rock-salt PbTe (Fm-3m): calculated and measured properties

Shear modulus. Calculations give 23.4 GPa with B3LYP, 26.3 GPa with DFT (r2SCAN), 21.39 GPa with SevenNet-l3i5 (machine-learned potential), 29.86 GPa with DFT-LDA, 27.7 GPa with r2SCAN0, 26.9 GPa with PBE0, 24.09 GPa with DFT (PBE), 26.39 GPa with rSCAN, 25.8 GPa with optB86b-vdW, 27.5 GPa with r2SCAN+D3, 26.9 GPa with hybrid DFT (HSE06), 27.32 GPa with DFT (PBEsol), 17.68 GPa with PET-OMat-S (machine-learned potential) and 25.19 GPa with rev-vdW-DF2. Measurements give 22 GPa (cubic, polycrystal, 293 K, isotropic average from single-crystal data), 21.1 GPa (rock salt, ultrasonic sound velocity), 22.6 GPa and 23.1 GPa.